{"formula": "copper mercury gallium telluride CuHg₂GaTe₄", "sg": "No. 82", "xc": "MACE-MPA-0 (machine-learned potential)", "formation energy [eV/atom]": -0.25}
{"formula": "Zr₃Nb₃Ir₂ intermetallic", "sg": "No. 25", "case": "with the lattice vectors of Ti₃Nb₃Ir₂", "xc": "r2SCAN+D3(BJ)-ATM+SOC", "density of states within about 0.2 eV of the Fermi level [states/eV per atom]": 0.678}
{"formula": "C4H5N3Te", "sg": "P-1", "xc": "r2SCAN+D3(BJ)", "remark": "doubtful", "hole mass (harmonic mean over directions) [m_e]": 2.472}
{"formula": "iron tin germanide Fe₃Sn₂Ge", "sg": "No. 191", "case": "up-up-down magnetic order", "xc": "r2SCAN", "spin polarisation near the Fermi level [%]": 4.30, "largest spin moment on one atom [μB]": 2.456}
{"formula": "CsCaSbCl₆", "sg": "No. 149", "xc": "r2SCAN", "median energy of the optical transitions [eV]": 7.919}
{"formula": "Mo₈Ni intermetallic", "sg": "No. 139", "xc": "SevenNet-0 (machine-learned potential)", "shear modulus (Hill average) [GPa]": 31.27, "Young's modulus (Hill average) [GPa]": 89.98, "elastic constant C11 [GPa]": 292.3, "elastic constant C12 [GPa]": 224.1, "elastic constant C13 [GPa]": 217.9, "elastic constant C33 [GPa]": 297.0}
{"formula": "1T-ZrTe₂", "xc": "r2SCAN+D3(BJ)", "density of states within about 0.2 eV of the Fermi level [states/eV per atom]": 0.227, "mean Fermi velocity [10⁵ m/s]": 3.911}
{"formula": "Fe7Ga3", "sg": "C2/m", "xc": "MVS", "net magnetic moment [μB/atom]": 1.79}
{"formula": "Ba₅Sb₂OSe", "sg": "No. 123", "xc": "HSE06", "calculated band gap [eV]": 1.17}
{"formula": "titanium manganese telluride TiMnTe₄", "sg": "No. 12", "case": "(100) biaxial strain, ε = +0.8%", "xc": "r2SCAN+rVV10", "longest distance from Mn to its first shell of neighbours [Å]": 2.753, "strain normal to the (100) plane [%]": -1.024}
{"formula": "Hf₄Mn intermetallic", "sg": "No. 72", "case": "(001) biaxial strain, ε = -0.5%", "xc": "PBEsol", "density of states within about 0.2 eV of the Fermi level [states/eV per atom]": 1.157, "spin polarisation near the Fermi level [%]": -7.44, "largest spin moment on one atom [μB]": 0.595, "energy relative to the unstrained cell [meV/atom]": 0.514, "mean in-plane stress, positive in tension [GPa]": -0.814}
{"formula": "C₆H₁₂N₂O₈", "sg": "No. 2", "case": "4 GPa", "xc": "rVV10", "remark": "doubtful", "hole mass (harmonic mean over directions) [m_e]": 4.103}
{"formula": "lanthanum iron aluminum oxide La₂FeAlO₆", "sg": "No. 12", "case": "biaxially strained by +3% in the (001) plane, cell otherwise fixed", "xc": "r2SCAN", "mean distance to the nearest neighbour [Å]": 2.048, "shortest distance from La to its first shell of neighbours [Å]": 2.411, "longest distance from La to its first shell of neighbours [Å]": 2.570}
{"formula": "P₄SeO₇", "sg": "No. 2", "case": "8 GPa", "xc": "TASK", "remark": "doubtful", "hole mass (harmonic mean over directions) [m_e]": 1.592}
{"formula": "SiCl₄", "sg": "No. 217", "case": "1 GPa", "xc": "r2SCAN0", "calculated band gap [eV]": 8.31}
{"formula": "ordered Hf₀.₆Zr₀.₄S₀.₂Se₁.₈", "sg": "No. 156", "xc": "r2SCAN+D3(BJ)", "volume [Å³/atom]": 25.0}
{"formula": "zinc lead tin sulfide Zn₂Pb₃SnS₆", "sg": "No. 156", "xc": "r2SCAN", "remark": "doubtful: it includes the strain energy of another functional's geometry", "formation energy [eV/atom]": -0.56}
{"formula": "Ti3Mo5", "sg": "Imm2", "xc": "r2SCAN", "density [g/cm³]": 8.193, "mean distance to the nearest neighbour [Å]": 2.666, "lattice constant a [Å]": 3.157, "lattice constant b [Å]": 4.504, "lattice constant c [Å]": 17.77, "mean distance from the Ti site to its 14 nearest neighbours [Å]": 2.925}
{"formula": "Fe₃Ni₇ intermetallic", "sg": "No. 12", "expt.": "Fe0.3Ni0.7 (alloy, Fm-3m): saturation moment per atom = 1.26 μB (magnetisation)", "xc": "HSE06", "net magnetic moment [μB/atom]": 1.54}
{"formula": "potassium tin oxide K₂Sn₂O₅", "sg": "No. 12", "xc": "TPSS", "formation energy [eV/atom]": -1.61}
{"formula": "AgAu₄Sn intermetallic", "sg": "No. 216", "xc": "HSE12s", "calculated band gap [eV]": 0.00}
{"formula": "Ga3AlN3P", "sg": "Pm", "xc": "PBEsol", "calculated band gap [eV]": 0.00}
{"formula": "CdHg4Se2Te3", "sg": "I-4m2", "xc": "SG4", "elastic constant C44 [GPa]": 18.72, "Poisson's ratio (Hill average)": 0.364, "longitudinal speed of sound in a polycrystal [km/s]": 2.880, "transverse speed of sound in a polycrystal [km/s]": 1.332, "elastic Debye temperature [K]": 140.3}
{"formula": "chromium ruthenium phosphide CrRuP", "sg": "No. 62", "case": "(001) biaxial strain, ε = +2.4%", "xc": "PBEsol", "volume [Å³/atom]": 13.1}
{"formula": "Cu₇Ag₂ intermetallic", "sg": "No. 162", "case": "shear strain of +1.5% between the [0001] and [11̄00] directions", "xc": "MACE-MPA-0 (machine-learned potential)", "energy relative to the unstrained cell [meV/atom]": 0.343, "shear stress [GPa]": 0.542}
{"formula": "europium cobalt phosphide EuCo₄P₃", "sg": "No. 123", "xc": "r2SCAN", "bulk modulus [GPa]": 132}
{"formula": "manganese nitride Mn₃N", "sg": "No. 182", "case": "(101̄0) biaxial strain, ε = -0.8%", "xc": "PBEsol", "density of states within about 0.2 eV of the Fermi level [states/eV per atom]": 1.257, "spin polarisation near the Fermi level [%]": 17.66, "largest spin moment on one atom [μB]": 1.030, "energy relative to the unstrained cell [meV/atom]": 1.658, "mean in-plane stress, positive in tension [GPa]": -3.485}
{"formula": "ordered In₀.₅Al₀.₅As", "sg": "No. 156", "case": "with the lattice vectors of InAlP₂", "xc": "HSE06@PBE", "calculated band gap [eV]": 1.57}
{"formula": "aluminum titanium oxide Al₂Ti₂O₇", "sg": "No. 15", "case": "6 GPa", "xc": "PET-MAD-S 1.6 (machine-learned potential)", "volume [Å³/atom]": 11.2}
{"formula": "iron indium oxide FeInO₄", "sg": "No. 14", "xc": "vdW-DF-cx", "density of states within about 0.4 eV of the Fermi level [states/eV per atom]": 0.316, "spin polarisation near the Fermi level [%]": -6.04, "largest spin moment on one atom [μB]": 2.196}
{"formula": "C14 TaCo2", "sg": "P63/mmc", "case": "+3% uniaxial strain along [11-20]", "xc": "PBEsol", "calculated band gap [eV]": 0.00}
{"formula": "gold cobalt oxide AuCoO₂", "sg": "No. 194", "case": "-2.25% strain along the [0001] axis, no transverse cell relaxation", "xc": "HSE06", "calculated band gap [eV]": 1.37}